Computed values

Crystal, Space group, System, Method, Remark, Result, measured
tetragonal SrCa2NSb, "P4/mmm, #123", -, PBE0, -, theoretical bandgap 1.64 eV, -
tetragonal ordered Sc0.5In0.5N, "P-4m2, #115", "(001) biaxial strain, ε = +0.5%", PET-MAD-S 1.6 (machine-learned potential), -, "ΔE vs. the undeformed cell 0.302 meV/atom; average in-plane normal stress (+ tensile, − compressive) 0.636 GPa", -
hexagonal AlP2, "P6/mmm, #191", -, AM05, -, electronic DOS in a window of about ±0.2 eV centered on the Fermi energy 0.396 states/eV per atom; mean Fermi velocity ⟨vF⟩ 12.83 10⁵ m/s; direction-averaged Drude plasma frequency 11.71 eV; intraband plasma frequency ωp (E ∥ ab) 12.54 eV; unscreened plasma frequency along c 9.849 eV; direction-averaged ρλ 4.996 10⁻¹⁶ Ω m², -
CaPb3, Pm-3m, -, DFT (PBE), -, atomic volume 30.5 Å3/atom, volume 29.25 Å³/atom (diffraction)
hexagonal CaPt5, "P6/mmm, #191", -, r2SCAN meta-GGA, -, E_f -0.59 eV/atom, -
1T-LiTiS2, P-3m1, -, LDA+U, -, atomic volume 15.2 Å3/atom, volume 16.03 Å³/atom (diffraction)
NbSiAs, P4/nmm, -, DFT (PBEsol), doubtful, "ρab (phonon-limited, 300 K) 35.65 μΩ cm; phonon contribution to the c-axis resistivity at room temperature 47.47 μΩ cm; e-ph coupling constant 0.164; electronic mean free path ℓ at room temperature 14.40 nm", resistivity 410 μΩ cm (300 K)
tetragonal Hf2ZrC3, "I4/mmm, #139", -, DFT-LDA, -, theoretical bandgap 0.00 eV, -
magnesium oxide, -, "(111) biaxial strain, ε = -2.4%", DFT (PBE), -, atomic volume 9.4 Å3/atom, "unstrained MgO (Fm-3m): volume 9.35 Å³/atom (300 K, diffraction)"
hexagonal TiTaCu2, "P-6m2, #187", -, EAM (force field), -, C11 99.29 GPa; C12 173.5 GPa; C13 55.21 GPa; C33 205.9 GPa; C44 31.86 GPa, -
NbMo, P4/nmm, 2 + 2 superlattice, MACE-MPA-0 (machine-learned potential), -, atomic volume 16.8 Å3/atom, -
CsCl-type MgAg, -, -, DFT-LDA, -, atomic volume 17.0 Å3/atom, volume 17.64 Å³/atom (diffraction)
3C-silicon carbide, "F-43m, #216", -2% uniaxial strain parallel to [110], GFN1-xTB (tight binding), -, atomic volume 11.1 Å3/atom, unstrained SiC (F-43m): volume 10.35 Å³/atom (diffraction)
CrB-type vanadium monoboride, -, -, DFT (PBEsol), -, electronic DOS in a window of about ±0.2 eV centered on the Fermi energy 0.291 states/eV per atom; mean Fermi velocity ⟨vF⟩ 4.043 10⁵ m/s; direction-averaged Drude plasma frequency 4.173 eV; direction-averaged ρλ 12.80 10⁻¹⁶ Ω m², -
TiNb2Al, P4/mmm, -, DFT (PBEsol), -, electronic DOS in a window of about ±0.2 eV centered on the Fermi energy 1.023 states/eV per atom; mean Fermi velocity ⟨vF⟩ 2.676 10⁵ m/s; G_VRH 41.16 GPa; VRH-averaged elastic modulus E 113.2 GPa; C11 174.1 GPa; C12 158.4 GPa, -
layered lithium niobite, -, at p = 4 GPa, DFT (PBEsol), -, electron band mass 1.65 m_0, -
rhombohedral InAlO3, "R3m, #160", -, DFT (PBEsol), -, C33 322.9 GPa; C44 104.8 GPa; VRH Poisson's ratio 0.305; isotropic aggregate VP 7.380 km s⁻¹; transverse wave speed cT in a polycrystalline solid 3.910 km s⁻¹; Debye temperature (elastic) 587.1 K, -
B2 nickel monoaluminide, -, at p = 5 GPa, DFT (PBEsol), -, atomic volume 11.4 Å3/atom, NiAl (Pm-3m) at ambient pressure: volume 11.96 Å³/atom (diffraction)
trigonal NbTa2C3, "P-3m1, #164", -, DFT (PBEsol), -, ρ_calc 12.39 g/cm³; average nearest-neighbor distance 2.215 Å; unit-cell edge length a 3.141 Å; lattice parameter c 7.703 Å; mean distance between the niobium site and the 6 closest atoms 2.232 Å, -
cubic cesium strontium chloride, "Pm-3m, #221", in the unit cell of CsCdCl3, mBJ, doubtful, harmonic mean of the directional hole effective masses 2.117 m_0, -
B1 lanthanum phosphide, -, -, WC+SOC, -, electronic DOS in a window of about ±0.2 eV centered on the Fermi energy 0.118 states/eV per atom, -
rocksalt cesium fluoride, -, -, r2SCAN meta-GGA, -, harmonic mean of the directional hole effective masses 1.869 m_0, -
CuNi2Si, Fm-3m, on the lattice of LiNi2Si, WC, -, total magnetic moment per atom 0.00 μB per atom, -
cubic zinc oxide, "F-43m, #216", -, DFT (PBEsol), -, C44 62.99 GPa; VRH Poisson's ratio 0.379; isotropic aggregate VP 5.887 km s⁻¹; transverse wave speed cT in a polycrystalline solid 2.603 km s⁻¹; Debye temperature (elastic) 384.4 K, "ZnO (P63mc): Poisson's ratio 0.358 (single crystal), longitudinal speed of sound 6.33 km/s, transverse speed of sound 2.84 km/s (293 K); ZnO (wurtzite, P63mc): Debye temperature 416 K (extrapolated to 0 K)"
Pt, Fm-3m, +3% biaxial strain in the (001) plane, SevenNet-l3i5 (machine-learned potential), -, atomic volume 15.9 Å3/atom, unstrained Pt (Fm-3m): volume 15.08 Å³/atom (diffraction)
Pt2Si, I4/mmm, +1% biaxial strain in the (001) plane, DFT-LDA, -, "electronic DOS in a window of about ±0.2 eV centered on the Fermi energy 0.281 states/eV per atom; mean Fermi velocity ⟨vF⟩ 9.333 10⁵ m/s; ΔE vs. the undeformed cell 3.185 meV/atom; average in-plane normal stress (+ tensile, − compressive) 3.357 GPa", -
HfZrTiN3, I4mm, -, r2SCAN meta-GGA, -, atomic volume 11.2 Å3/atom, -
SnGeO4, Cmmm, -, DFT-LDA, -, theoretical bandgap 0.89 eV, -
rocksalt sodium bromide, "Fm-3m, #225", "(111) biaxial strain, ε = +1%", r2SCAN meta-GGA, -, atomic volume 26.4 Å3/atom, unstrained NaBr (Fm-3m): volume 26.64 Å³/atom (diffraction)
hexagonal tantalum diboride, -, at p = 8 GPa, r2SCAN meta-GGA, -, "ρab (phonon-limited, 300 K) 9.574 μΩ cm; phonon contribution to the c-axis resistivity at room temperature 9.461 μΩ cm; e-ph coupling constant 0.951; electronic mean free path ℓ at room temperature 6.603 nm", "TaB2 (AlB2 type, P6/mmm) at ambient pressure: resistivity 33 μΩ cm; TaB2 (P6/mmm) at ambient pressure: resistivity 33 μΩ cm (298 K)"
gold, -, -, r2SCAN meta-GGA, -, atomic volume 17.5 Å3/atom, volume 16.96 Å³/atom (diffraction)
cubic aluminum phosphide, -, +1% uniaxial strain parallel to [111], RPBE, -, ΔE vs. the undeformed cell 0.970 meV/atom; σ_uniaxial (tensile > 0) 1.474 GPa, -